Computed values

PBEsol predicts that Mg2HfGeO6 (R3) (+1.2% uniaxial strain along [0001]) has a cell volume per atom of 10.6 Å³ per atom.

Experimentally, CuBr (F-43m) has a volume of 23.03 Å³/atom (diffraction). r²SCAN+rVV10 predicts that gamma-CuBr (F-43m) has a cell volume per atom of 22.3 Å³ per atom.

r2SCAN predicts that MnRu5Sn6 (C2/m) has a cell volume per atom of 19.7 Å³ per atom.

PET-OMat-S (machine-learned potential) predicts that Sr2Mg2ZnHg3Si4 (Cm) has a cell volume per atom of 22.4 Å³ per atom.

MACE-MPA-0 (machine-learned potential) gives copper germanium telluride (Cc) a cell volume per atom of 27.7 Å³ per atom.

HSE06 gives CsAgAu2Se2 (C2/c) a cell volume per atom of 34.8 Å³ per atom.

B1WC predicts that Cd3ZnSTeSe2 (Amm2) has a cell volume per atom of 27.0 Å³ per atom.

r2SCAN gives InGa2AlSb4 (I-4) a cell volume per atom of 30.5 Å³ per atom.

r2SCAN gives Pb2Sn4Se5Te (P3m1) a cell volume per atom of 29.0 Å³ per atom.

optB88-vdW predicts that Zr3Pd2Cu (Cmmm) has a cell volume per atom of 18.1 Å³ per atom.

Experiment gives Nb4N5 (I4/m) a volume of 11.28 Å³/atom (diffraction). PBEsol predicts that Nb4N5 (I4/m) has a cell volume per atom of 11.0 Å³ per atom.

SevenNet-0 (machine-learned potential) predicts that YSc2InP (P4/mmm) has a cell volume per atom of 25.6 Å³ per atom.

HSE06 gives orthorhombic perovskite CaVO3 a cell volume per atom of 10.5 Å³ per atom.

PBEsol gives Mg2RuCu (P4/mmm) (+2% biaxial strain in the (110) plane) a cell volume per atom of 15.1 Å³ per atom.

LDA gives RuFeCoGa (F-43m) a cell volume per atom of 11.8 Å³ per atom.

CHGNet 0.3.0 (machine-learned potential) gives Ba2ReNiO6 (Fm-3m) a cell volume per atom of 13.6 Å³ per atom.

r2SCAN predicts that Ga5Al2P4Sb3 (R3m) has a cell volume per atom of 24.0 Å³ per atom.

r2SCAN gives LaYScAlO6 (R3) (-1% uniaxial strain along [11-20]) a cell volume per atom of 12.4 Å³ per atom.

r2SCAN predicts that MgZnPbTiO6 (R3) has a cell volume per atom of 11.2 Å³ per atom.

MACE-MPA-0 (machine-learned potential) predicts that MoNbV2C3 (R3m) has a cell volume per atom of 10.9 Å³ per atom.

PET-MAD-S 1.6 (machine-learned potential) gives Cu2ZnGeTe4 (Ama2) a cell volume per atom of 27.3 Å³ per atom.

HSE06 gives Mn3Sn2 (Pnma) (remark: doubtful) a cell volume per atom of 20.8 Å³ per atom.

rVV10 gives C2H9N4O4As (Cc) (at 0.5 GPa) a cell volume per atom of 9.0 Å³ per atom.

PET-MAD-S 1.6+D3(BJ) (machine-learned potential) predicts that C5H8Te3 (C2/c) (at 2 GPa) has a cell volume per atom of 13.1 Å³ per atom.

PBEsol gives HfNb2Si2C5 (R3m) a cell volume per atom of 12.8 Å³ per atom.

In the lab, unstrained WO3 (P21/c) shows a volume of 13.22 Å³/atom (diffraction). SevenNet-l3i5 (machine-learned potential) predicts that monoclinic WO3 (P21/c) (+0.5% biaxial strain in the (010) plane) has a cell volume per atom of 14.5 Å³ per atom.

PET-OMat-S (machine-learned potential) predicts that CaNi2Sb2 (C2/m) has a cell volume per atom of 20.5 Å³ per atom.

MACE-MPA-0 (machine-learned potential) predicts that Co2Cu5Al (R-3m) (-0.75% uniaxial strain along [0001]) has a cell volume per atom of 12.1 Å³ per atom.

PBEsol gives HfNb6P4 (P-6m2) a cell volume per atom of 16.0 Å³ per atom.

PBEsol predicts that Fe8Al3 (R-3m) (spins ferromagnetic) has a cell volume per atom of 11.6 Å³ per atom.

PBEsol gives In6GaBi (P4/mmm) (-3% biaxial strain in the (100) plane) a cell volume per atom of 25.4 Å³ per atom.

optPBE-vdW predicts that PtNi2Ge4 (R-3m) (-1.2% biaxial strain in the (0001) plane) has a cell volume per atom of 15.8 Å³ per atom.